According to OFR2, ZnNiLa2 [Amm2] (at a pressure of 4.5 GPa) has a volume of 22.4 Å³/atom.

At the DFT-r2SCAN level, Mn2As3P5 [P1] shows a volume of 15.8 Å³/atom.

At the r2SCAN+D3(BJ) level, β-gallium(II) selenide (initially P63/mmc) shows a volume of 24.5 Å³/atom. Measurements on it find a volume of 24.13 Å³/atom (diffraction).

According to DFT-r2SCAN, RhMo2Ta3 [P4/mmm] has a volume of 16.4 Å³/atom.

At the SevenNet-0 (machine-learned potential) level, ZnBa2Te2F2 [P-4m2] shows a volume of 27.5 Å³/atom.

According to rVV10, tin(II) telluride (SnTe) [Pnma] has a volume of 34.1 Å³/atom. Measurements on SnTe (Fm-3m) find a volume of 31.11 Å³/atom (diffraction).

According to DFT-r2SCAN, CdZn2HgTe4 [Pm] has a volume of 31.8 Å³/atom.

At the GFN1-xTB (tight binding) level, Ga4N3P [P3m1] shows a volume of 15.6 Å³/atom.

At the GAM level, In2Al2GaBAs6 [Cm] shows a volume of 24.2 Å³/atom.

At the MACE-MPA-0 (machine-learned potential) level, rhombohedral potassium niobium oxide shows a volume of 13.7 Å³/atom. Experimentally, KNbO3 (P4mm) has a volume of 12.98 Å³/atom (diffraction).

At the PBEsol+D3(BJ) level, Hg3K3Rb3Te2Se [Imm2] shows a volume of 31.3 Å³/atom.

According to PET-MAD-S 1.6 (machine-learned potential), HfCaNa2Te4 [P2/m] (at a pressure of 4 GPa) has a volume of 27.4 Å³/atom.

At the DFT-HSE06 level, RbK2TlCl4 [P2/m] shows a volume of 33.8 Å³/atom.

At the DFT-PBEsol level, SnK2GeBr6 [R3] shows a volume of 33.7 Å³/atom.

At the OFR2 level, Zr3InB4 [Pmmm] shows a volume of 13.0 Å³/atom.

According to DFT-r2SCAN, CZTSe (Cu2ZnSnSe4) [I-42m] has a volume of 23.1 Å³/atom. Experimentally, it has a volume of 22.93 Å³/atom (diffraction).

According to MACE-MPA-0 (machine-learned potential), PbZnSnS3 [P3m1] (remark: doubtful: it relaxed to a cell whose proportions differ from the given one's by over 8%) has a volume of 25.3 Å³/atom.

According to SCAN, In2AuPd [Fm-3m] has a volume of 18.3 Å³/atom.

At the DFT-HSE06 level, Zn3Al [C2/m] shows a volume of 15.7 Å³/atom.

At the DFT-r2SCAN level, Lu2C3N6 [R-3c] (-0.8% uniaxial strain along [1-100]) shows a volume of 15.1 Å³/atom. As measured, unstrained Lu2C3N6 (R-3c) has a volume of 15.13 Å³/atom (293 K, diffraction).

According to r2SCAN+D3(BJ)-ATM, aluminium phosphate (AlPO4) [P21] (biaxial ε∥ = -1.2%, (001) plane) has a volume of 14.5 Å³/atom. Experiment gives unstrained AlPO4 (P3121) a volume of 12.86 Å³/atom (diffraction).

At the HISS level, Mg2Ca2Sr2AsP3 [Cm] shows a volume of 25.2 Å³/atom.

According to DFT-PBEsol, Sc3GaN3As [P3m1] has a volume of 15.8 Å³/atom.

According to PET-MAD-S 1.6 (machine-learned potential), silver aluminium sulfide (AgAlS2) [P3m1] (biaxial ε∥ = -3%, (0001) plane) has a volume of 17.6 Å³/atom. In experiments on unstrained AgAlS2 (P3m1), the volume is 18.14 Å³/atom (diffraction).

At the DFT (LDA) level, Sn2NbTiAs2 [P4mm] shows a volume of 18.9 Å³/atom.

According to PET-MAD-S 1.6+D3(BJ) (machine-learned potential), indium monotelluride (InTe) [R3m] (biaxial ε∥ = -1.5%, (0001) plane) has a volume of 34.5 Å³/atom. In the lab, unstrained InTe (Fm-3m) shows a volume of 29.22 Å³/atom (diffraction).

At the DFT-PBEsol level, FeO [P42/mmc] (remark: not the ground state) shows a volume of 9.7 Å³/atom. Experimentally, FeO (R-3m) has a volume of 10.05 Å³/atom (10 K, diffraction).

According to DFT-PBEsol, Cd3ZnIn2 [P4/mmm] has a volume of 21.3 Å³/atom.

At the r2SCAN+rVV10 level, AuNi2CdN [P4/mmm] shows a volume of 13.1 Å³/atom.

At the DFT-PBEsol level, AlLaF6 [Fm-3m] shows a volume of 17.6 Å³/atom.

At the DFT-r2SCAN level, Ru2VZr [P4/mmm] shows a volume of 15.3 Å³/atom.

According to DFT-r2SCAN, SnCaF6 [P312] (at a pressure of 16 GPa) has a volume of 12.0 Å³/atom.